Calculated properties

Q: What does r2SCAN+D3(BJ)-ATM give for a neutral vacant Zr site (Va(Zr)) (site 5 of 5) in Zr4CN3 (P-1) (simulation box of 32 atoms)?
A: The average DOS within approximately ±0.4 eV of the Fermi level is 0.233 states/eV per atom.

As measured, undoped MgSiAs2 (I-42d) has a band gap of 1.83 eV.
Task: estimate the PBEsol result for Ge on the Si site (Ge(Si)) in chalcopyrite MgSiAs2 (substitution level 1/16).
Answer: calculated max. energy gap near EF 1.072 eV and calculated energy of the lowest unoccupied state relative to the highest occupied state 1.072 eV

In the lab, CdSe0.6Te0.4 (hexagonal, P63mc) shows a band gap of 1.55 eV (film, optical absorption).
Q: What does TASK give for S on the Te site (S(Te)) (site 1 of 2) in ordered CdSe0.6Te0.4 (Cm) (substitution level 1/6)?
A: The calculated max. energy gap near EF is 1.405 eV and the calculated energy of the lowest unoccupied state relative to the highest occupied state is 1.405 eV.

Q: What does EAM (force field) give for CuNi2Ti(110) (P4/mmm) (4.3 Å thick layer)?
A: The surface energy is 1.61 J/m².

Task: estimate the LDA result for PtPd2Yb (P4/mmm).
Answer: average volume per atom 15.4 Å³ per atom

Q: What does SG4 give for CaMgAl (P-62m)?
A: The calculated E_gap is 0.00 eV.

Q: What does HSE06 give for MnCa5Se6 (C2/m)?
A: The calculated max. energy gap near EF is 2.833 eV, the calculated energy of the lowest unoccupied state relative to the highest occupied state is 2.833 eV and the largest local magnetic moment (spin contribution) is 4.701 μ_B.

Task: estimate the PBEsol result for SnCdRb2Te4 (I-42m).
Answer: calculated E_gap 0.72 eV